Computed values

1. SnSiO4 in #65, biaxially strained by +1.5% in the (001) plane: DFT (PBE) (remark: without LO-TO splitting) top zone-centre optical mode 773 1/cm
2. Fe3CoMn3 in #8: PET-OMat-S (machine-learned potential) (remark: without LO-TO splitting) top zone-centre optical mode 255 1/cm
3. AsSbSeTe2, sheet: DFT (PBE) (remark: without LO-TO splitting) top zone-centre optical mode 197 1/cm
4. PbSnNF in #38: DFT-LDA (remark: doubtful; without LO-TO splitting) top zone-centre optical mode 579 1/cm
5. CdMgSeTe in #123: DFT (PBEsol) (remark: without LO-TO splitting) top zone-centre optical mode 208 1/cm
6. BAlN2 in #156: DFT (PBEsol) (remark: without LO-TO splitting) top zone-centre optical mode 1019 1/cm
7. RuAsN in Pmn21: DFT (PBEsol) (remark: without LO-TO splitting) top zone-centre optical mode 617 1/cm
8. SiO2 in C2/c: DFT (PBE) (remark: without LO-TO splitting) top zone-centre optical mode 1219 1/cm [experimental value: SiO2 (rutile (stishovite), P42/mnm): highest zone-centre phonon 967 cm⁻¹ (Raman scattering)]
9. Ba2SnPbO6 in #225: DFT (PBE) (remark: without LO-TO splitting) top zone-centre optical mode 666 1/cm
10. Sb2SSeTe in #160, biaxially strained by +1.5% in the (0001) plane: MACE-MPA-0+D3(BJ) (machine-learned potential) (remark: without LO-TO splitting) top zone-centre optical mode 228 1/cm
11. yttrium orthoaluminate (YAlO3) in #167, external pressure of 2.5 GPa: DFT (PBEsol) (remark: without LO-TO splitting) top zone-centre optical mode 774 1/cm
12. zinc-blende ZnS in #216, +1% strain applied along the [110] axis: DFT (PBE) (remark: without LO-TO splitting) top zone-centre optical mode 261 1/cm [experimental value: unstrained ZnS (F-43m): highest zone-centre phonon 277.5 cm⁻¹ (16 K, Raman scattering)]
13. PbZnS2 in P3m1: PET-OMat-S (machine-learned potential) (remark: without LO-TO splitting) top zone-centre optical mode 293 1/cm
14. Na3ClI2 in #164, biaxially strained by +1.5% in the (0001) plane: DFT (PBE) (remark: without LO-TO splitting) top zone-centre optical mode 179 1/cm
15. TiCr2Ge6 in #21: SevenNet-l3i5 (machine-learned potential) (remark: without LO-TO splitting) top zone-centre optical mode 287 1/cm
16. AlGaCO in #160: RPBE (remark: without LO-TO splitting) top zone-centre optical mode 677 1/cm
17. GaY3N4 in #215: PET-OMat-S (machine-learned potential) (remark: without LO-TO splitting) top zone-centre optical mode 569 1/cm
18. rock-salt titanium nitride in #225: GFN1-xTB (tight binding) (remark: without LO-TO splitting) top zone-centre optical mode 289 1/cm
19. rhombohedral potassium niobate in #160, external pressure of 4 GPa: SevenNet-0 (machine-learned potential) (remark: without LO-TO splitting) top zone-centre optical mode 565 1/cm [experimental value: KNbO3 (R3m) at ambient pressure: highest zone-centre phonon 600 cm⁻¹ (A1(TO) frequency)]
20. In2PSb in #156: DFT (PBE) (remark: without LO-TO splitting) top zone-centre optical mode 279 1/cm
21. In4Se3S in #156: PBE+D3(BJ) (remark: without LO-TO splitting) top zone-centre optical mode 259 1/cm
22. hexagonal cadmium sulfide, biaxially strained by +2% in the (0001) plane: DFT-LDA (remark: without LO-TO splitting) top zone-centre optical mode 310 1/cm [experimental value: CdS (F-43m): highest zone-centre phonon 246 cm⁻¹ (film, 4.1 nm, 100 K, in situ resonant Raman)]
23. AgIn in #123: PET-OMat-S (machine-learned potential) (remark: without LO-TO splitting) top zone-centre optical mode 117 1/cm
24. ScAl3O6 in #164: MACE-MPA-0 (machine-learned potential) (remark: without LO-TO splitting) top zone-centre optical mode 732 1/cm